crystal & space group & system & measured & functional & remark & result \\
\hline
PtPdTe$_3$S & - & Ni on the Pt site ($\mathrm{Ni_{Pt}}$) in a sheet, substituted fraction x = 1/4 & - & rVV10 & - & substitution energy E$_{sub}$ 0.49 eV \\
Ta$_2$NbP$_3$ & - & (10-10) slab, ~10 Å slab cut parallel to {11-20} of the hexagonal parent structure, with Ti occupying the outermost Ta sites & - & mBEEF & - & E$_{vac}$ − E$_F$ 4.02 eV \\
Cu3In2 & P-3m1 & neutral In vacancy, 45-atom cell & - & vdW-DF2 & doubtful & near-Fermi-level density of states (DOS, window half-width ≈ 0.4 eV) 0.252 states/eV per atom \\
Sc3InGa4O12 & C2/m & - & - & r2SCAN+D3(BJ) & - & effective mass of electrons 0.35 m_e \\
InAuNiSn & P3m1 & neutral In-on-Ni antisite (next to 2 Au, 3 In and 3 Sn), 36-atom cell, from the pure elements & - & hybrid DFT (HSE06) & doubtful: it includes the strain energy of another functional's geometry & formation energy E$_f$ 1.31 eV \\
Y2RuIn3 & P63/mmc & neutral In-on-Ru antisite, 36-atom cell & - & DFT-PBEsol & - & near-Fermi-level density of states (DOS, window half-width ≈ 0.4 eV) 0.564 states/eV per atom \\
CuCNS & P6$_3$mc & - & a = 3.85, c = 10.938 Å & DFT (r2SCAN) & - & cell length a 3.785 angstrom; cell parameter along the c axis 10.92 angstrom \\
Nb$_2$Ru$_6$B & Fm-3m & (111) facet, slab thickness = 18.2 Å & - & DFT-PBEsol & - & surface formation energy 3.01 J/m² \\